Computed values

* TiZrSe4 in Imma, no. 74: r2SCAN+rVV10 density 5.23 g/cm3, E_hull (compound itself excluded from the hull) 30 meV per atom, E_coh 5.02 eV per atom, density of states at the Fermi energy 0.03 per eV per atom
* K3PS3 in R3m, no. 160: r2SCAN heat of formation -1.10 eV per atom
* NiAs-type BiPt: r2SCAN 300 K resistivity of 8-nm-wide square nanowires calculated with the r²SCAN functional 22.0 uOhm cm
* GaZn2CuTe4 in I-42m, no. 121: r2SCAN net magnetic moment μ 0.00 μB/atom
* PtY5Te4 in C2/m, no. 12: r2SCAN+rVV10 largest site-resolved magnetic moment 0.04 μ_B, magnetisation μ0M 0.02 T, spin polarization ratio at the Fermi energy (absolute value) 21 %
* ZnAu(CN)3 in Aem2: PBE0 PBE0 band gap 5.37 eV
* NaTlO in R3m: a learned potential, harmonic, on a structure that the potential relaxed and DFT didn't frequency of the softest zone-centre optic mode with a machine-learning interatomic potential (negative when imaginary) 115 cm⁻¹, ML-potential frequency of the top Gamma-point phonon excluding the LO shift 366 cm⁻¹, lowest vibrational wavenumber among modes that double the unit cell (machine-learned force field, negative when imaginary) 17 cm⁻¹, largest imaginary phonon frequency from a machine-learning potential (given as negative, 0 if none) 0 cm⁻¹, MLIP maximum phonon frequency 444 cm⁻¹, average phonon frequency from a machine-learning interatomic potential 192 cm⁻¹
* BiRb2F5 in P4/mmm, no. 123: r2SCAN heat of formation -2.67 eV per atom
* NbSe2I2 in C2/m, no. 12: HSE06 calculated Eg (direct) 1.76 eV
* BaTeO3 in R3m, no. 160: at 0 K, r2SCAN maximum clamped Pockels coefficient r^S 10.24 pm/V, maximum clamped electro-optic figure of merit n³r 96.6 pm/V, max. n³r^S/ε (ε parallel to the field) 7.13 pm/V
* AgBr in P-3m1, no. 164: vdW-DF-cx mean atomic volume 26.9 Å3/atom; vs observed: AgBr (Fm-3m): volume 24.07 Å³/atom (diffraction)
* Na2Al2O7B2 in P-31c, no. 163: r2SCAN, of the electrons alone, at long wavelengths optical anisotropy Δn 0.078, refractive index 1.550
* alpha-ZrNI: derived from a calculation of effective masses (r2SCAN on HSE06+D3's structure, without spin-orbit coupling) electron effective mass averaged in the layer plane from r2SCAN 0.31 mₑ
* CuHoGeCl6 in R3, no. 146: r2SCAN ε_inf 3.75, lowest optical phonon frequency at Γ 52 cm⁻¹, highest Γ-point phonon frequency including LO–TO splitting 299 cm⁻¹, average frequency ω_avg of the polar lattice vibrations 91 cm⁻¹
* NbTe in Pmmn, no. 59: r2SCAN+rVV10 heat of formation -0.06 eV per atom
* CuBS2 in I-42d: r2SCAN electronic dielectric permittivity εel (r2SCAN meta-GGA) 7.78
* Lu2Si2O7 in C2/m: r2SCAN heat of formation -3.48 eV per atom
* LuLi3F6 in R3, no. 146: r2SCAN+rVV10 density 4.91 g/cm3, E_hull (compound itself excluded from the hull) 86 meV per atom, E_coh 5.10 eV per atom
* Ba2TiO6Te in R3m, no. 160: HSE06 calculated Eg 3.56 eV
* SrNaBN2 in Aem2, no. 39: r2SCAN, of the electrons alone, at long wavelengths refractive index 1.883, optical anisotropy Δn 0.095
* PtIr2Mg in Imm2, no. 44: r2SCAN net magnetic moment μ 0.00 μB/atom
* Cd2SrP2 in P-3m1, no. 164: r2SCAN with spin-orbit coupling r²SCAN bandgap Eg with SOC 1.21 eV, topological bandgap Eg from r2SCAN 0.00 eV
* IrCaGe2 in Cmcm, no. 63: r2SCAN heat of formation -0.65 eV per atom
* Sn6PdCs2 in P-62m, no. 189: r2SCAN+rVV10 density 5.54 g/cm3, E_hull (compound itself excluded from the hull) 113 meV per atom, E_coh 3.22 eV per atom, density of states at the Fermi energy 0.72 per eV per atom